Q: What does DFT-r2SCAN give for ScCu3 (space group Pm-3m)?
A: The atomic volume is 14 Å^3/atom.

Q: What does r2SCANh give for Ti7Sn16SiO32 (space group I222)?
A: The atomic volume is 15 Å^3/atom.

Q: What does DFT-r2SCAN give for Pd3Bi (space group Pmma)?
A: The atomic volume is 17 Å^3/atom.

As measured, ScF3 (P6/mmm) has a volume of 17.69 Å³/atom (305 K, diffraction).
Q: What does r2SCAN+rVV10 give for ScF3 (space group P6/mmm, #191)?
A: The atomic volume is 18 Å^3/atom.